Simulation summary

ZnO (-1.5% axial strain in the [11-20] direction) was studied in PBEsol, where its cell volume per atom equals 11.7 A^3/atom. When unstrained ZnO (P63mc) is measured, the volume is 11.90 Å³/atom (298 K, diffraction). Within MACE-MPA-0 (machine-learned potential), Cu2SiO4 (space group I4_1/amd, tetragonal) (+0.75% axial strain in the [001] direction) (remark: doubtful: it relaxed to a cell whose proportions differ from the given one's by over 8%) is found to have a cell volume per atom of 11.8 A^3/atom.